Be1 O2 Zn1 [I4̄2d], (110)-oriented surface by the study of adsorption in HSE06+D4 (starting from r2SCAN's structures) => fluorine adsorption energy E_ads at the HSE06-D4 level 1.475 eV
Au3 Rb1 Se2 [P3̄m1], (0001)-oriented surface by r2SCAN+rVV10 => ionisation energy 4.0 eV
N5 Sc3 Zr2 [Immm], (010)-oriented surface by r2SCAN => work function φ 2.0 eV
Zn2GaO2N [Cmc21], interstitial Co by r2SCAN, against HSE06's band edges => deepest defect transition level, from the nearer of the VBM and CBM 1.03 eV
zircon-type hafnium silicate, (100)-oriented surface, against: Si by r2SCAN+rVV10 => ionization potential (semilocal DFT) 8.33 eV, CBM depth below vacuum (semi-local functional) 2.31 eV
As2 Ba1 [P2₁/m] by HSE06 => calculated bandgap energy 0.0 eV
As1 Cu1 Ge1 Se1 [Pca2₁] by r2SCAN => bulk modulus B 69 GPa
Cd3 Mg1 S4 [Pmn2₁] by HSE06 => calculated minimum direct energy gap 2.78 eV, calculated band gap in the presence of spin-orbit coupling 2.76 eV
TaON (tantalum oxynitride) [C2/m] by HSE06 => calculated minimum direct energy gap 3.64 eV [observed: smallest direct gap = 2.59 eV (powder, optical)]
Fe7 Os1 [Im3̄m], (111)-oriented surface by r2SCAN => surface energy γ 2.8 J/m2
chalcopyrite cadmium silicon arsenide [I4̄2d] by r2SCAN => bulk modulus B 69 GPa
Be2 Ce1 N1 Pt2 [I4/mmm], (112)-oriented surface by PBEsol => surface energy γ 1.6 J/m2
AuHg4I2 [I4/mmm] by r2SCAN+rVV10 => net magnetization 0.0 μB/atom
P6 Si2 Sr5 [Pbam] by the study of doping limits (r2SCAN, against HSE06's band edges) => n-type Fermi-level pinning position below the conduction band edge 0.679 eV, EF − EV at the p-type doping limit -0.27 eV
Ba2 Ge1 Se4 [Ama2] by r2SCAN+rVV10 => formation enthalpy -1.6 eV/atom
Li2 S4 Si1 Sr1 [I4̄2m] by HSE06 => calculated bandgap energy 3.8 eV [observed: band gap = 3.94 eV (powder, 295 K, diffuse reflectance)]
Tl2Te3 [C2/c] by r2SCAN+rVV10 => formation enthalpy -0.2 eV/atom [observed: formation enthalpy = -90.2 kJ/mol (at 298 K, by electromotive force measurements)]
Cl7 Cs3 Sr2 [I4/mmm] by an estimate of Ce³⁺'s light (r2SCAN+U ΔSCF and a learned potential's force constants) (remark: in a strongly distorted host) => estimated Ce³⁺ Stokes shift 0.22 eV, estimated FWHM of each of the two Ce³⁺ emission bands at 300 K 184 meV
S4 Ta1 Tl3 [I4̄3m] by r2SCAN => formation enthalpy -0.8 eV/atom
Zr2Mo2C3 [R-3m] by r2SCAN => formation enthalpy -0.6 eV/atom
Mg2 O12 Zr5 [P1] by a switching path (energies and Berry phases in r2SCAN) => ideal switching field 75.3 MV/cm
NiSn(BO3)2 [R-3] by r2SCANh => r²SCANh bandgap Eg 4.75 eV, r²SCANh direct–fundamental gap difference 0.22 eV
Cu1 N2 Zr4 [Cmcm] by r2SCAN => net magnetization 0.0 μB/atom
MoIr2 [Pnma], (010) surface by r2SCAN (remark: on (010), O next to Mo, H to Ir and Mo) => activation barrier Ea for H₂O(ads) dissociation calculated with the r2SCAN functional 0.58 eV, transition-state (TS) energy for H₂O splitting at the r2SCAN level -0.33 eV
Ga2 La13 [P1̄], (131)-oriented surface by r2SCAN => surface energy γ 0.7 J/m2
Fe3 Zr1 [P6₃/mmc] by r2SCAN => mass density 7.53 g/cm³, signed distance to the hull of all other phases (positive above) 24 meV atom⁻¹, cohesive energy per atom 5.05 eV/atom, density of states at the Fermi level 0.49 per eV per atom
Pr2Sn2O7 [Fd-3m] by HSE06 with spin-orbit coupling where it matters, over all directions (remark: without spin-orbit coupling) => average electron effective mass 0.34 m₀
chalcopyrite zinc tin phosphide by HSE06 => calculated minimum direct energy gap 1.73 eV, calculated band gap in the presence of spin-orbit coupling 1.70 eV [observed: band gap = 1.66 eV, band gap = 1.62 eV]
Cu2MgSnS4 [Pmn21] by r2SCAN => bulk modulus B 71 GPa
Au1 O16 Si7 [C2] by r2SCAN => bulk modulus B 34 GPa
Al8 Cr4 Sm1 [I4/mmm] by r2SCAN+rVV10 => shear modulus μ 87 GPa, Young's modulus (Y) 203 GPa
V2FeB2 [P4/mbm], neutral Fe vacancy by r2SCAN => change in total supercell magnetisation on introducing a vacancy 2.69 μB